DFT results

[r2SCAN meta-GGA] Cr1 O8 Rb3 V2 (P-3m1): largest on-site spin moment = 2.800 Bohr magnetons
[DFT-LDA] chromic bromide, freestanding sheet: largest on-site spin moment = 2.764 Bohr magnetons
[PBEsol+U] CaFeSi2O6 (C2/c), -2.25% uniaxial strain along [001], other dimensions held: largest on-site spin moment = 3.667 Bohr magnetons
[r2SCAN meta-GGA] O18 Pb1 V6 Zr2 (P-1): largest on-site spin moment = 1.030 Bohr magnetons
[PBE+U] Eu1 Ni9 Sn2 (P4/mbm): largest on-site spin moment = 6.670 Bohr magnetons
[DFT-LDA] Al1 Mo4 S8 (F-43m), +0.75% biaxial strain in the (001) plane: largest on-site spin moment = 0.000 Bohr magnetons
[WC] Cs2NiO2 (I4/mmm): largest on-site spin moment = 1.240 Bohr magnetons
[rev-vdW-DF2] Ni2 P2 S3 Se3 (R3): largest on-site spin moment = 0.966 Bohr magnetons
[BLYP] manganese monoselenide (R-3m), at 6 GPa: largest on-site spin moment = 4.069 Bohr magnetons
[r2SCAN meta-GGA] B2 Na2 O7 V2 (P-31c): largest on-site spin moment = 1.790 Bohr magnetons
[PBE+U] Ca4 Ni9 O17 (C2): largest on-site spin moment = 2.060 Bohr magnetons
[DFT (PBEsol)] Fe1 Se4 Ta4 Te4 (F-43m) (remark: not the ground state): largest on-site spin moment = 2.907 Bohr magnetons
[DFT (PBEsol)] Co3 Fe1 Ni2 (P3m1): largest on-site spin moment = 2.314 Bohr magnetons
[PBE+U] Mn2 Na1 O6 Y1 (Pmn2_1): largest on-site spin moment = 3.160 Bohr magnetons
[r2SCAN meta-GGA] Cs2 F12 Mn3 Zr1 (R-3m): largest on-site spin moment = 4.620 Bohr magnetons
[PBE+U] Co4 Li5 Mn1 O10 (C2/m): largest on-site spin moment = 3.800 Bohr magnetons
[PBE+U] Bi1 Fe2 Li1 O4 (P4/nmm): largest on-site spin moment = 3.720 Bohr magnetons
[r2SCAN0] Cd2 Mn1 Te4 Zn1 (Cm), +3% uniaxial strain along [100]: largest on-site spin moment = 4.536 Bohr magnetons
[DFT (PBEsol)] Ge2 Te5 V2 (P3m1): largest on-site spin moment = 2.324 Bohr magnetons
[r2SCAN meta-GGA] Li2 O7 Ti2 V1 (P2_1/m): largest on-site spin moment = 1.000 Bohr magnetons
[PBE+U] CsZnVF6 (Imma): largest on-site spin moment = 1.900 Bohr magnetons
[WC] Hf1 O4 V1 (P-4m2): largest on-site spin moment = 1.185 Bohr magnetons
[r2SCAN meta-GGA] inverse spinel Co2SnO4 (Imma): largest on-site spin moment = 2.640 Bohr magnetons; vs measured: Co2SnO4 (alloy, Fd-3m): ordered moment = 2.57 μB (for Co, 1.6 K, neutron powder diffraction)
[LDA (VWN)] F4 Mg1 Mn1 (Cmmm), +3% uniaxial strain along [010], other dimensions held: largest on-site spin moment = 4.413 Bohr magnetons
[HSE03] Cr1 La1 O6 Te1 (P-31m): largest on-site spin moment = 2.475 Bohr magnetons
[DFT-LDA] Re1 S8 Ti2 W1 (P-6m2), +1.6% biaxial strain in the (0001) plane: largest on-site spin moment = 0.000 Bohr magnetons
[DFT-LDA] Li2 Ni1 O4 Zr1 (C2/m): largest on-site spin moment = 1.494 Bohr magnetons
[r2SCAN meta-GGA] Ga2 O9 Sb2 V2 (Pbam): largest on-site spin moment = 1.780 Bohr magnetons
[DFT (PBE)] wolframite nickel tungsten oxide, spins alternating (001) planes: largest on-site spin moment = 1.508 Bohr magnetons, relative energy E_rel (FM-initialized state taken as zero) = -11.98 meV per Ni atom; vs measured: NiWO4 (P2/c): ordered moment = 2.25 μB (for Ni, by neutron diffraction, on a single crystal)
[HSE03] Br4 Cr4 O1 S3, freestanding sheet: largest on-site spin moment = 3.102 Bohr magnetons
[DFT (PBE)] Ni1 Sn4 Zn1 (I4/mcm): largest on-site spin moment = 0.000 Bohr magnetons
[r2SCAN meta-GGA] Bi1 Co2 Mn5 O12 (C2/m): largest on-site spin moment = 3.860 Bohr magnetons